1. NbAu4 (I4/m): vdW-DF-cx DOS within ~0.2 eV of EF 0.963 states/eV per atom
2. Cd4SSe2Te (Cm): optB88-vdW (remark: doubtful: it includes the strain energy of another functional's geometry) E_f -0.59 eV per atom
3. ScInAl2N4 (Cm): optB88-vdW electron effective mass 0.63 m₀
4. TiPtAg (I4mm): HSE06 cell volume per atom 16.1 A^3/atom
5. K2C4N4IBr (C2/m): HSE06 (remark: doubtful: it includes the strain energy of another functional's geometry) mixing energy relative to KC2N2I and KC2N2Br in the C2/m structure 0.602 meV atom⁻¹
6. ScNi2P2 (P-3m1): PET-OMat-S (machine-learned potential) cell volume per atom 14.5 A^3/atom
7. RbBrF (I4/mmm): PBEsol (remark: without LO-TO splitting) highest optical phonon frequency at Γ 297 1/cm
8. CaHOF (R3m), +0.8% biaxial strain in the (0001) plane: PBEsol theoretical bandgap 4.91 eV
9. MgZn2Al3 (P2/m): PET-OMAD-S (machine-learned potential) cell volume per atom 16.3 A^3/atom
10. BeCd4Se5 (I-4), at 2 GPa: r2SCAN cell parameter a 9.234 Å, unit-cell parameter c 5.894 Å, density 5.640 g/cm^3, mean nearest-neighbor separation 2.424 Å, mean first-shell distance ⟨R⟩ for the Se site 2.424 Å
11. zinc-blende GeC (F-43m): PBEsol ω_max(Γ) of the simulation cell 747.2 1/cm, mixing enthalpy (reference states: Ge and C, both in space group Fd-3m) 365.0 meV atom⁻¹
12. CdZnS2 (P-4m2), +0.8% uniaxial strain parallel to [001]: PBEsol lowest optical-branch frequency at the BZ center (negative for an imaginary mode) 67.32 1/cm
13. Hf2CrN (R-3m): r2SCAN (remark: without LO-TO splitting) highest optical phonon frequency at Γ 507 1/cm
14. HfNiSi4 (C2/m): r2SCAN cell volume per atom 15.4 A^3/atom
15. SrLa2S2H4 (I4/mmm), on the lattice of SrAc2S2H4: SOGGA lowest optical-branch frequency at the BZ center (negative for an imaginary mode) 70.31 1/cm
16. B19 MoPt: r2SCAN cell parameter a 4.476 Å, lattice parameter b 2.729 Å, unit-cell parameter c 4.954 Å, density 15.97 g/cm^3, mean nearest-neighbor separation 2.729 Å [observed: a = 4.475, b = 2.729, c = 4.914 Å (on the paper's own axes); MoPt (phase not stated): density 15.7 g/cm³ (approximate)]
17. RhVO4 (rhodium vanadate) (I41md): r²SCAN+rVV10 E_f -1.88 eV per atom
18. Cd2Mg2SSe3 (P3m1): HSE06 (remark: without LO-TO splitting) highest optical phonon frequency at Γ 355 1/cm
19. Pb4GeSn3 (Amm2): MACE-MPA-0 (machine-learned potential) E_f 0.18 eV per atom
20. ScZr2MgN (P4/mmm): PBEsol cell volume per atom 17.9 A^3/atom
21. La2Ag2SiGa (P3m1): PET-OMat-S (machine-learned potential) lowest optical-branch frequency at the BZ center (negative for an imaginary mode) 53.42 1/cm
22. Ta2AgPt5 (P4/mmm): LDA theoretical bandgap 0.00 eV
23. NaAg3HfS4 (P-43m): PBEsol directional harmonic mean hole mass ⟨1/mh*⟩⁻¹ 0.714 m₀, Voigt–Reuss–Hill shear modulus 14.11 GPa, polycrystalline Young's modulus (Hill) 37.77 GPa, elastic tensor component C11 70.26 GPa, elastic tensor component C12 23.46 GPa
24. AuAgCl6 (R-3), -1% biaxial strain in the (0001) plane: PBEsol+D3(BJ)-ATM cell volume per atom 21.9 A^3/atom